| crystal | space group | case | functional | remark | result | measured |
|---|---|---|---|---|---|---|
| GeCO$_4$ | Cc | - | DFT-PBE | - | computed energy gap 3.32 eV | - |
| hexagonal diamond Sn | - | under biaxial strain of -3% in the (11-20) plane | PET-OMat-S (machine-learned potential) | - | V/N 35.5 Å3/atom | unstrained Sn (I41/amd): volume = 27.05 Å³/atom (diffraction) |
| Ca$_3$PCl$_3$ | Pm-3m | - | DFT (LDA) | - | computed E$_g$ (direct) 1.547 eV | - |
| orthorhombic NiGe | - | P = 9 GPa | PBEsol+SOC | - | density of states within about 0.2 eV of the Fermi energy 0.264 states/eV per atom | - |
| WC-type NbN | - | uniaxial strain ∥ [0001]: -1% | DFT-PBE | - | density of states within about 0.2 eV of the Fermi energy 0.124 states/eV per atom | - |
| Sn$_2$Si$_5$Ge | P3m1 | uniaxial strain ∥ [11-20]: -0.5% | DFT-r2SCAN | - | lattice constant a 4.056 Å; c lattice constant 13.39 Å; ρ 3.933 g cm⁻³; mean nearest-neighbor separation 2.448 Å; shortest center-to-vertex distance in the Si coordination polyhedron 2.382 Å; distance from Si to its farthest first-shell neighbor 2.599 Å | - |
| Nb$_2$AsP | P-6m2 | - | DFT-PBEsol | - | V/N 16.3 Å3/atom | - |
| As$_2$FeAlO$_6$ | R3m | - | DFT-HSE06 | - | largest local magnetic moment (spin contribution) 4.213 μ_B | - |
| Si$_2$GeSn | Pmma | uniaxial strain ∥ [100]: -0.8% | DFT (LDA) | - | computed energy gap 0.00 eV | - |
| AlGaYN$_3$ | I4mm | - | SevenNet-0+D3(BJ) (machine-learned potential) | - | enthalpy of formation -0.99 eV per atom | - |
| RuMo | P-6m2 | - | PET-OMat-S (machine-learned potential) | - | lowest zone-centre optic mode frequency (negative when imaginary) 120.9 cm⁻¹ | - |
| InNaS$_2$ | R-3m | - | DFT-PBEsol | - | V/N 20.7 Å3/atom | volume = 20.76 Å³/atom (diffraction) |
| Mn4Zr3Si6 | I4/mmm | - | DFT-PBE | - | lattice constant a 3.708 Å; c lattice constant 28.74 Å | - |
| Sn$_2$CaSb$_2$ | I4/mmm | P = 4 GPa | PET-OMat-S (machine-learned potential) | - | V/N 28.5 Å3/atom | - |
| VSnSe2S2 | P3m1 | - | DFT (LDA) | doubtful: it includes the strain energy of another functional's geometry | enthalpy of formation -0.53 eV per atom | - |
| Co$_2$FeSi$_6$ | P-3m1 | - | DFT-PBE | - | computed energy gap 0.00 eV | - |
| BaSr2Hf3O9 | P4/mmm | - | mBJ | doubtful | hole effective mass (harmonic mean over directions) 1.957 m_e | - |
| PdMg4 | Ccce | - | r2SCAN+rVV10 | - | density of states within about 0.2 eV of the Fermi energy 0.368 states/eV per atom | - |
| Al$_2$Ga$_2$BP$_5$ | R3m | uniaxial strain ∥ [11-20]: -1.5% | DFT-PBE | - | mean transverse normal strain 0.346 % | - |
| Al$_4$CuRu | P4/mmm | - | MACE-MPA-0 (machine-learned potential) | - | G$_{Hill}$ 64.09 GPa; VRH-averaged elastic modulus E 162.8 GPa; elastic stiffness constant C$_{11}$ 227.1 GPa; elastic stiffness constant C$_{12}$ 44.16 GPa; elastic stiffness constant C$_{13}$ 59.45 GPa; elastic stiffness constant C$_{33}$ 290.6 GPa | - |
| Fe3Co | Cmmm | - | SevenNet-l3i5 (machine-learned potential) | - | V/N 11.2 Å3/atom | - |
| Ti$_3$WHfC$_5$ | R3m | - | DFT-r2SCAN | doubtful: it includes the strain energy of another functional's geometry | enthalpy of formation -0.85 eV per atom | - |
| Mo2Se3Te | P3m1 | -0.5% uniaxial strain along [11-20] | SevenNet-0+D3(BJ) (machine-learned potential) | - | V/N 21.2 Å3/atom | - |
| Fe$_3$LaBa$_2$O$_9$ | P-3m1 | uniaxial strain ∥ [11-20]: -1% | DFT (LDA) | - | magnetic moment per atom 0.62 μ_B/atom | - |